Computed values

Q: What does HSE give for NbTa₃CuNa₃O₁₂ [R3, rhombohedral]?
A: The computed energy gap is 2.39 eV.

Q: What does HSE give for Ac₂Si₂S₇ [P1̄, triclinic]?
A: The computed energy gap is 3.57 eV.

Task: estimate the HSE result for K4CuCl5 [P21/m].
Answer: computed energy gap 4.41 eV

Task: estimate the HSE result for FeLiK₄Si₂O₈ [Pca2₁, orthorhombic].
Answer: computed energy gap 3.90 eV

Task: estimate the r²SCAN result for Rh₂V [Immm, orthorhombic].
Answer: computed energy gap 0.00 eV

Task: estimate the HSE result for Si₂O₃S [C2/m, monoclinic].
Answer: computed energy gap 6.30 eV

Task: estimate the r²SCAN result for Ni₃Zr₂Si₅ [Ibam, orthorhombic].
Answer: computed energy gap 0.00 eV

Task: estimate the HSE result for BeLaB₃O₇ [Pc, monoclinic].
Answer: computed energy gap 7.34 eV

Task: estimate the B3LYP result for Sn₁₂Ge₁₁TeO₄₈ [P2/m, monoclinic].
Answer: computed energy gap 1.68 eV

Task: estimate the r2SCAN+rVV10 result for La₃CsTe₄ [R3̄m, rhombohedral].
Answer: computed energy gap 0.00 eV

Task: estimate the HSE result for GeAs [C2/m, monoclinic].
Answer: computed energy gap 1.26 eV
As measured, it has a band gap of 0.8 eV (monoclinic layered, single crystal, 77 K, scanning tunnelling spectroscopy).

Task: estimate the HSE result for ordered Mg₀.₇₅Hg₀.₂₅Se [I4̄2m, tetragonal].
Answer: computed energy gap 2.52 eV

Q: What does r²SCAN give for Fe4SiSb [P4/mmm]?
A: The computed energy gap is 0.00 eV.

Q: What does HSE give for Zn₈P₂SeS₃Br₂ [P4̄, tetragonal]?
A: The computed energy gap is 2.78 eV.

Task: estimate the HSE result for GaSc₃O₆ [R3̄, rhombohedral].
Answer: computed energy gap 6.27 eV

Q: What does HSE give for TiSi₅O₁₂ [C2, monoclinic]?
A: The computed energy gap is 6.45 eV.

Q: What does r²SCAN give for ZrSnO3 [R-3]?
A: The computed energy gap is 2.60 eV.

Task: estimate the r2SCAN+rVV10 result for La₃KGeTe₃ [I4₁32, cubic].
Answer: computed energy gap 0.47 eV

Task: estimate the evGW0 result for CdCl₂ [P4₂/mnm, tetragonal].
Answer: computed energy gap 5.15 eV
As measured, CdCl2 (R-3m) has a band gap of 6.4 eV (single crystal, near-normal-incidence reflectance).

Q: What does HSEsol give for ordered KBaNbTe₀.₁₂₅S₃.₈₇₅ [Pm, monoclinic]?
A: The computed energy gap is 2.75 eV.

Q: What does HSE give for CuYSe₂ [P3m1, trigonal]?
A: The computed energy gap is 2.00 eV.

Task: estimate the HSE result for ordered Sr₀.₅Ca₀.₅SO₄ [P1̄, triclinic].
Answer: computed energy gap 7.83 eV

Q: What does r²SCAN give for NiIr2Ge6 [P4/mbm]?
A: The computed energy gap is 0.00 eV.

Task: estimate the HSE result for BiBaO₃ [R3, rhombohedral].
Answer: computed energy gap 2.76 eV

Task: estimate the HSE result for Al₂O₃ [C2/c, monoclinic].
Answer: computed energy gap 6.30 eV
When Al2O3 (hR10, R-3c) is measured, the band gap is 8.7 eV (ceramic, >99% purity).

Task: estimate the r2SCAN+U+rVV10 result for NaGdTi16Ge14O48 [P1].
Answer: computed energy gap 1.38 eV

Task: estimate the DD-RSH-CAM with r2SCAN's spin-orbit coupling result for Bi₇K₃O₉Se₃ [P6₃, hexagonal].
Answer: computed energy gap 2.91 eV

Q: What does HSEsol give for GaIn₁₆Ba₂₄P₃₁ [P1, triclinic]?
A: The computed energy gap is 0.54 eV.

Task: estimate the HSE result for TbAgRb₂Cl₆ [Fm3̄m, cubic] (remark: 4f levels left out).
Answer: computed energy gap 5.08 eV

Task: estimate the r2SCAN+rVV10 result for CsC8 [P6222].
Answer: computed energy gap 0.00 eV
Experiment gives CsC8 (phase not stated) a band gap of 0 eV (a metal, no gap).

Q: What does G0W0 with spin-orbit coupling give for SnO₂ [Pbcn, orthorhombic]?
A: The computed energy gap is 3.64 eV.
Experiment gives SnO2 (P42/mnm) a band gap of 3.6 eV (300 K, optical).

Q: What does HSE give for NbLi₃O₄ [C2/m, monoclinic]?
A: The computed energy gap is 5.43 eV.